| Compound | Symmetry | System | Theory | Remark | Result | experimental value |
|---|---|---|---|---|---|---|
| N₆Nb₄TaV | #38 | - | r²SCAN+rVV10 | doubtful: it includes the strain energy of another functional's geometry | enthalpy of mixing ΔH_mix from the P6̄2m end members TaNb₅N₆ and TaV₅N₆ 23.51 meV/atom | - |
| Al₃As₂Ga₂P₃ | #160 | (112̄0) surface, film thickness 4.0 Å | DFT-PBE | - | computed E_gap 2.0 eV | - |
| GST124 (GeSb₂Te₄) | #160 | neutral V_Sb center (site 2 of 2), 28-site supercell, all Δμ = 0 relative to the elemental phases | rev-vdW-DF2 | - | energy of formation 1.0 eV | - |
| SSeTi | #156 | - | optB88-vdW | - | N(E) within ~0.4 eV of EF 0.263 states/eV per atom | - |
| ruthenium (Ru) | - | (0001) surface, film thickness 8.5 Å | DFT-PBEsol | - | WF 5.1 eV | work function = 5.52 eV (single crystal, (0001) face, photoemission) |
| MoSeTe | #187 | As_Te center, +1% equibiaxial strain parallel to (0001), As doping level 25% | rev-vdW-DF2 | - | average nearest-neighbor distance at the 3-coordinate dopant site 2.513 Å; relative variation of the volume per atom -3.265 % | - |
| SnSi3S8 | C2 | - | DFT-PBE | doubtful | hole effective mass mh* harmonically averaged over directions 1.925 m0 | - |
| Ge₃Si₅ | #1 | neutral V_Si center (site 2 of 5), 32-atom supercell | DFT-PBEsol | - | mean radial shift ⟨Δr⟩ of the defect's first neighbours (negative if inward) -0.115 Å; maximum host-atom displacement 0.416 Å | - |
| Al₂As₂GaIn₂P₃ | #6 | - | DFT-PBE | - | hole effective mass mh* harmonically averaged over directions 0.228 m0 | - |
| manganese diboride (MnB₂) | #191 | neutral Hᵢ center, 24-atom supercell | DFT-PBEsol | - | N(E) within ~0.4 eV of EF 0.308 states/eV per atom; spin polarization around the Fermi energy 5.76 %; net spin magnetisation per cell 0.158 μ_B; max. atomic spin moment ms 2.029 μ_B | - |
| BaHfO₆SnSr | #82 | - | DFT-PBEsol | - | effective mass of electrons 0.37 m0 | - |
| AuBe | P213 | (001) surface, 9.3 Å film | PET-MAD-S 1.6 (machine-learned potential) | - | surface formation energy 1.2 J/m2 | - |
| AlGa₃InN₅ | #10 | - | DFT-PBEsol | - | enthalpy of mixing ΔH_mix from the R3̄m end members InAl₄N₅ and InGa₄N₅ 11.66 meV/atom | - |
| TiNbGe4 | F222 | - | DFT-PBE | - | volume per atom 16 Å3/atom | - |
| BiCuOSe | #129 | Br_Se center, 1 in every 8 substituted | r²SCAN+D3(BJ) | doubtful: it includes the strain energy of another functional's geometry | substitution energy 0.4 eV | - |
| Si₄TaTi | #22 | (110) surface, film thickness 4.2 Å | DFT-PBE | - | WF 4.1 eV | - |
| O₅SbTa | #6 | W_Sb center, 1 in every 4 substituted | DFT (r2SCAN) | doubtful: it includes the strain energy of another functional's geometry | substitution energy -2.6 eV | - |
| cobalt (Co) | - | film with its surfaces parallel to the (111) planes, approximately 14 Å thick, with Ni on the outermost Co sites | LDA (VWN) | - | N(E) within ~0.2 eV of EF 1.287 states/eV per atom; spin polarization around the Fermi energy -74.09 %; max. atomic spin moment ms 1.715 μ_B | - |
| AlInSb₂ | #160 | (112̄0) surface, film thickness 4.5 Å | DFT (r2SCAN) | - | electron affinity 3.7 eV | - |
| sinoite (disilicon dinitride oxide) | - | (010) surface, film thickness 11.0 Å | HSE06@PBE | - | electron affinity 2.9 eV | - |
| Bi₂BrI | #12 | - | hybrid DFT (HSE06) | - | computed E_gap 1.0 eV | BiBr0.5I0.5 (alloy, C2/m): band gap = 0.1 eV (77 K, laser ARPES on cleaved) |
| MnFeSeTe | Pmm2 | sheet, 2 layers | PBE+D3(BJ) | - | mean distance to the closest neighbouring atom 2.433 Å; height difference Δz between the highest and lowest atoms 9.435 Å; mean interlayer d-spacing 6.005 Å | - |
| RuCoNi2PtAl5 | Amm2 | - | DFT-PBE | - | volume per atom 13 Å3/atom | - |
| Mn₃Ni₂PtSb₃ | #156 | neutral V_Sb center (next to 6 Mn, 1 Ni and 3 Pt), 36-site supercell, all Δμ = 0 relative to the elemental phases | DFT-PBEsol | - | energy of formation 3.5 eV | - |
| Co₂NiRuSi₈ | #8 | - | DFT (r2SCAN) | - | volume per atom 13 Å3/atom | - |
| LaNb₂O₈Y | #5 | - | HSE06@PBE | - | computed widest band gap in the vicinity of the Fermi level 5.754 eV; computed HOMO-LUMO energy gap ΔEHL 5.754 eV | - |
| Cs₂F₆FeNa | #225 | (110) surface, film thickness 9.2 Å | LDA+U | - | magnetic moment per atom 0.5 μB per atom | - |
| orthorhombic tridymite (silica) | #20 | (110) surface, film thickness 4.4 Å | PBE+D3 | - | electron affinity 2.8 eV | SiO2 (amorphous): electron affinity = 0.9 eV (300 K, approximate) |
| CdHg₂S₄Zn | #8 | - | Stillinger-Weber (force field) | without LO-TO splitting | highest phonon wavenumber at q = 0 (without LO–TO splitting) 423 cm-1 | - |
| HfGeO4 | Cmmm | (100) surface, 13.2 Å film | PW91 | - | electron affinity 6.9 eV | - |
| Cd₃Mg₃S₅Se | #157 | - | DFT-PBE | - | volume per atom 25 Å3/atom | - |
| chalcopyrite magnesium germanium phosphide | - | (110) surface, film thickness 6.2 Å | DFT-PBE | - | ionization potential 5.3 eV | - |